{"compound": "orthorhombic Fe3Co2Pd", "space_group": "Cmmm, #65", "system": "(100) surface, 8.0 Å thick layer", "method": "GGA-PBE", "net magnetic moment [μB per atom]": 2.12}
{"compound": "tetragonal iron(II) telluride", "space_group": "P4/nmm, #129", "system": "two-dimensional crystal, 4L", "method": "GGA-PBEsol", "net magnetic moment [μB per atom]": 1.00}
{"compound": "tetragonal Li2Fe2PSb", "space_group": "P4mm, #99", "method": "GGA-PBE", "net magnetic moment [μB per atom]": 0.11}
{"compound": "tetragonal LaCeO2Te", "space_group": "I4mm, #107", "method": "GGA-PBE", "net magnetic moment [μB per atom]": 0.20}
{"compound": "Zr3HfCr2N6", "space_group": "P-62m", "method": "TPSS", "net magnetic moment [μB per atom]": 0.25}
{"compound": "tetragonal TiVO4", "space_group": "I-4m2, #119", "method": "GGA-PBE", "net magnetic moment [μB per atom]": 0.17}
{"compound": "monoclinic CoFe", "space_group": "P2_1/m, #11", "method": "GGA-PBE", "net magnetic moment [μB per atom]": 2.21, "lab value": "CoFe (CsCl type (B2), Pm-3m): saturation moment per atom 2.35 μB (atomically ordered)"}
{"compound": "NiAs-type chromium antimonide", "system": "(11-20) surface, 6.0 Å thick layer", "method": "GGA-PBE", "net magnetic moment [μB per atom]": 1.53}
{"compound": "L12 Ni3Mn", "space_group": "Pm-3m, #221", "system": "(111) surface, 8.1 Å thick layer", "method": "GGA-PBE", "net magnetic moment [μB per atom]": 1.29}
{"compound": "CrTaO4", "space_group": "I41md", "system": "(110) surface, 9.3 Å film", "method": "GGA-PBEsol", "net magnetic moment [μB per atom]": 0.50}
{"compound": "fcc nickel", "system": "(311) surface, 9.4 Å thick layer", "method": "GGA-PBE", "net magnetic moment [μB per atom]": 0.66}
{"compound": "MnSiSb2", "space_group": "P3m1", "system": "(11-20) surface, 6.0 Å film", "method": "GGA-PBEsol", "net magnetic moment [μB per atom]": 0.91}
{"compound": "Ni3Fe", "system": "(111) film, about 8 Å thick", "method": "GGA-PBEsol", "net magnetic moment [μB per atom]": 1.23}
{"compound": "half-Heusler DyPtBi", "system": "(110) surface, 4.7 Å thick layer", "method": "GGA-PBEsol", "net magnetic moment [μB per atom]": 1.59}
{"compound": "rhombohedral MnBi2Te4", "space_group": "R-3m, #166", "method": "PBE+U", "net magnetic moment [μB per atom]": 0.71}
{"compound": "VMnP", "space_group": "P4/nmm", "system": "(100) surface, 8.7 Å film", "method": "GGA-PBEsol", "remark": "doubtful", "net magnetic moment [μB per atom]": 0.51}
{"compound": "orthorhombic Mn2FeSn", "space_group": "Ama2, #40", "method": "DFT-LDA", "net magnetic moment [μB per atom]": 1.23, "lab value": "Mn2FeSn (alloy, P63/mmc): saturation moment per atom 1.045 μB (5 K, neutron powder diffraction)"}
{"compound": "orthorhombic vanadium(III) oxide chloride", "space_group": "Pmmn, #59", "system": "two-dimensional crystal, 1 ML", "method": "rev-vdW-DF2", "net magnetic moment [μB per atom]": 0.67}
{"compound": "cubic CoCuAl", "space_group": "F-43m, #216", "system": "(110) surface, 3.9 Å thick layer", "method": "GGA-PBEsol", "net magnetic moment [μB per atom]": 0.22}
{"compound": "cubic TiCo2Mn", "space_group": "Fm-3m, #225", "system": "(110) surface, 8.0 Å thick layer", "method": "DFT-LDA", "net magnetic moment [μB per atom]": 1.00}
{"compound": "cubic VCo2Sn", "space_group": "Fm-3m, #225", "system": "(110) surface, 4.3 Å thick layer", "method": "GGA-PBE", "net magnetic moment [μB per atom]": 0.02}
{"compound": "hexagonal CoCu", "space_group": "P-6m2, #187", "system": "(11-20) surface, 7.4 Å thick layer", "method": "GGA-PBEsol", "net magnetic moment [μB per atom]": 0.84}
{"compound": "cubic manganese(II) sulfide", "space_group": "Fm-3m, #225", "method": "DFT-LDA", "remark": "not the ground state", "net magnetic moment [μB per atom]": 1.85}
{"compound": "monoclinic VSnS2Se2", "space_group": "Pm, #6", "system": "two-dimensional crystal, 2L", "method": "DFT-LDA", "remark": "doubtful: differences from other cells or methods may come from unequal k-meshes, smearings or other settings", "net magnetic moment [μB per atom]": 0.08}